Computed values

When rhombohedral Li3Lu2Te4 (space group R-3m) is calculated with r2SCAN+rVV10, the average volume per atom is 25.4 A^3/atom. When orthorhombic Sr2CdAs2 (space group Cmc21) is calculated with r2SCAN+rVV10, the average volume per atom is 28.5 A^3/atom. Experiment gives it a volume of 28.52 Å³/atom (150 K, diffraction). We ran DFT-r2SCAN on tetragonal SrEuTi2O5 (space group P4/mmm) and found that its average volume per atom is 12.8 A^3/atom. We ran DFT-r2SCAN on rhombohedral V14OsSb (space group R-3m) and found that its average volume per atom is 13.7 A^3/atom.